Computed values

Calculations on the Sr<sub>9</sub>Ti<sub>4</sub>O<sub>17</sub>(001) surface (#139) with r2SCAN yield a surface formation energy of 0.8 J m⁻².
With r2SCAN, we obtain for a neutral Si-site vacancy in GeSi<sub>7</sub> (#186) a change in total cell magnetization due to one vacancy of 0.00 Bohr magnetons.
Calculations on La<sub>8</sub>CuNi<sub>3</sub>O<sub>16</sub> (#12) with r2SCAN+U yield a volume per atom of 14 Å³/atom.
With r2SCAN+rVV10, we obtain for Sr<sub>6</sub>Cd<sub>2</sub>As<sub>2</sub>Te<sub>5</sub> (#166) an elastic shear modulus of 26 GPa and a modulus of elasticity of 64 GPa.
With LDA, we obtain for Zr<sub>3</sub>Te<sub>2</sub> (#139) a ΔE<sub>f</sub> of -0.8 eV/atom.
Calculations on the TaZn<sub>2</sub>Al(111) surface (#123) with r2SCAN yield a work function of 4.7 eV.
With r2SCAN, we obtain for CsPr<sub>5</sub>Ru<sub>9</sub>Ir<sub>3</sub>Si<sub>10</sub>Sb<sub>2</sub> (#25) an elastic shear modulus of 54 GPa and a modulus of elasticity of 137 GPa.
Calculations on AgB3O5 (P212121) with HSE06 yield a volume per atom of 12 Å³/atom.
With r2SCAN, we obtain for the TiTa<sub>3</sub>Si<sub>2</sub>(013) surface (#22) a work function of 4.3 eV.
With r2SCAN, we obtain for the MnN(001) surface (#75) (remark: on the second side of (001), O next to Mn, H to Mn and N) a DFT-r2SCAN reaction barrier for H<sub>2</sub>O dissociation from the adsorbed molecular precursor of 0.19 eV and a r²SCAN transition state energy for dissociative chemisorption of H<sub>2</sub>O of -0.28 eV.
Calculations on Ag<sub>2</sub>GaO<sub>4</sub> (#141) with r2SCAN yield a net magnetization of 0.0 μ_B/atom.
Measurements on Hf3N4 (cubic (c-Hf3N4), I-43d) find a density of 13.06 g/cm³. With r2SCAN, we obtain for Hf3N4 (Cmcm) a theoretical density of 11.82 g/cc, an energy relative to competing phases of 20 meV per atom and a cohesive energy of 7.32 eV/atom.
With r2SCAN, we obtain for the Hf<sub>2</sub>ReCo(211) surface (#225) a surface formation energy of 2.8 J m⁻².
With r2SCAN, we obtain for VOsB<sub>4</sub> (#51) a theoretical density of 9.01 g/cc, an energy relative to competing phases of 81 meV per atom, a cohesive energy of 6.68 eV/atom and a N(E<sub>F</sub>) of 0.28 per eV per atom.
With PBEsol ΔSCF, scaled to measurement, we obtain for NaGdO<sub>2</sub> (#166) an estimated lowest 4f→5d absorption energy of Ce³⁺ of 2.81 eV.
Calculations on Sr<sub>3</sub>GdSn<sub>12</sub>O<sub>15</sub>N (#143) with r2SCAN yield a computed band gap E<sub>g</sub> of 1.7 eV.